First-principles data

We ran WC on In2AsP in P-4m2 and found that its average volume per atom is 27.3 Å³ per atom. We ran GGA-PBEsol on Br2Cl3F3 in Cm and found that its computed energy gap is 1.41 eV. We ran r2SCAN+SOC on scheelite-type AgTcO₄ in #88 and found that its average volume per atom is 13.5 Å³ per atom. When it is measured, the volume is 13.84 Å³/atom (100 K, diffraction). We ran GGA-PBEsol on ordered LiTa₀.₅Nb₀.₅O₃ in #83 and found that its average volume per atom is 11.3 Å³ per atom. When ordered KCl₀.₅I₀.₅ in #123 (pressurized to 1 GPa) is calculated with GW (G0W0 from PBE), the computed energy gap is 5.32 eV. When ordered Cd₀.₅Zn₀.₅S in #156 (ε_biax = +4.5% in the (0001) plane, all other strains zero) is calculated with Stillinger-Weber (force field), the strain energy per atom is 50.20 meV atom⁻¹ and the average of the two in-plane principal stresses (tension taken as positive) is 7.436 GPa. When MnAu₂ in #139 (pressurized to 15 GPa) is calculated with r2SCAN meta-GGA, the electronic density of states near the Fermi level (within about 0.2 eV) is 0.248 states/eV per atom, the average Fermi velocity is 10.00 10⁵ m/s, the spin polarization near the Fermi level is 7.36 % and the highest spin magnetic moment among all atomic sites is 3.906 Bohr magnetons. Experiment gives MnAu2 (I4/mmm) at ambient pressure an ordered moment of 3.5 μB (for Mn). We ran DFT-LDA on SnC₃Si in #160 and found that its electron effective mass is 0.21 m_e.